Simulation summary

## ZrTaCN [P4/mmm]
GGA-PBEsol results
volume: 11.4 Å³/atom

## antifluorite dimagnesium silicide
PBEsol+D3(BJ) results
volume: 20.7 Å³/atom
experimental value: volume = 21.34 Å³/atom (diffraction)

## antifluorite disodium selenide, biaxial ε_∥ = +1%, (001) plane
PBE+D3(BJ) results
volume: 26.0 Å³/atom
experimental value: unstrained Na2Se (Fm-3m): volume = 26.31 Å³/atom (diffraction)

## Hf2Ge [I4/mcm], biaxial ε_∥ = +1.5%, (001) plane
SevenNet-l3i5 (machine-learned potential) results
volume: 19.8 Å³/atom

## TiRu3Al2 [P-3m1]
r²SCAN results
volume: 13.6 Å³/atom

## AgAlO2 [P63/mmc], at 2 GPa
GGA-PBEsol results
volume: 10.8 Å³/atom
experimental value: AgAlO2 (P63/mmc) at ambient pressure: volume = 11.09 Å³/atom (diffraction)

## lanthanum yttriate [P3m1], under 6 GPa pressure
PET-MAD-S 1.6 (machine-learned potential) results
volume: 14.3 Å³/atom

## WTa2Pt [P4/mmm]
GGA-PBEsol results
volume: 16.4 Å³/atom